Calculated properties

Crystal & Symmetry & Case & experimental value & Theory & Volume [Å³ per atom] \\
\hline
Ba3SiS5 & I4/mcm & - & Ba3SiS5 (Pnma): volume = 27.44 Å³/atom (diffraction) & mBEEF & 28 \\
rock-salt InAs & Fm-3m & -2% biaxial strain in the (001) plane & unstrained InAs (F-43m): volume = 27.79 Å³/atom (diffraction) & r2SCAN meta-GGA & 22 \\
KAuO & I4/mmm & - & - & r2SCAN meta-GGA & 22 \\
TiTa$_{2}$Mo$_{5}$ & I4/mmm & - & - & PET-OMat-S (machine-learned potential) & 16 \\
Sc$_{3}$InB$_{4}$ & Pmmm & - & - & r²SCAN+SOC & 13 \\
LiAgTeBr$_{6}$ & R3 & - & - & DFT-LDA & 25 \\
ordered Si$_{0.125}$Ge$_{0.875}$ & P$\bar{4}$m2 & uniaxial [110] strain of -2% & - & GGA-PBEsol & 22 \\
ordered PtSe$_{1.5}$Te$_{0.5}$ & P3m1 & uniaxial [1$\bar{1}$00] strain of -2% & - & HSE06+D3(BJ) & 20 \\
Ta2Zr3VN6 & P-6m2 & - & - & LAK & 11 \\
C2Si3 & Imm2 & - & - & DFT-LDA & 11 \\
Ba$_{2}$GaSbO$_{6}$ & Fm$\bar{3}$m & - & - & B3PW91 & 13 \\
ottemannite (tin sesquisulfide) & - & - & volume = 23.34 Å³/atom (diffraction) & HSE06 hybrid DFT & 25 \\
Ga$_{4}$NPAs$_{2}$ & P$\bar{4}$m2 & - & - & GFN1-xTB (tight binding) & 20 \\
ordered Hf$_{0.25}$Ti$_{0.25}$Zr$_{0.5}$S$_{1.5}$Se$_{0.5}$ & Cm & - & - & optPBE-vdW & 23 \\
rhombohedral BaTiO3 & R3m & +1% uniaxial strain along [11-20] & unstrained BaTiO3 (R3m): volume = 12.85 Å³/atom (diffraction) & PET-OMat-S (machine-learned potential) & 14 \\
Ca$_{3}$Y$_{2}$ScPt$_{6}$ & C2 & - & - & BEEF-vdW & 22 \\